DFT results

TaGdO4 (P2/c, No. 13), (001)-plane biaxial strain: -1% / DFT-PBEsol / a: 5.097 Å / cell parameter along the b axis: 5.419 Å / unit cell dimension c: 5.369 Å / ρ: 9.070 g/cm^3 / mean NN distance: 1.978 Å / shortest Gd–neighbor distance in the first coordination shell: 2.313 Å; vs experiment: TaGdO4 (P2/c): a = 5.17 Å (on the paper's own axes)
perovskite TaKO3 / DFT-r2SCAN / a: 3.990 Å / ρ: 7.006 g/cm^3 / mean NN distance: 2.160 Å / shortest Ta–neighbor distance in the first coordination shell: 1.995 Å / longest Ta–X distance (X = first-shell neighbor): 1.995 Å; vs experiment: a = 3.989 Å (perovskite, cubic or pseudocubic cell), density = 7.012 g/cm³ (cubic perovskite)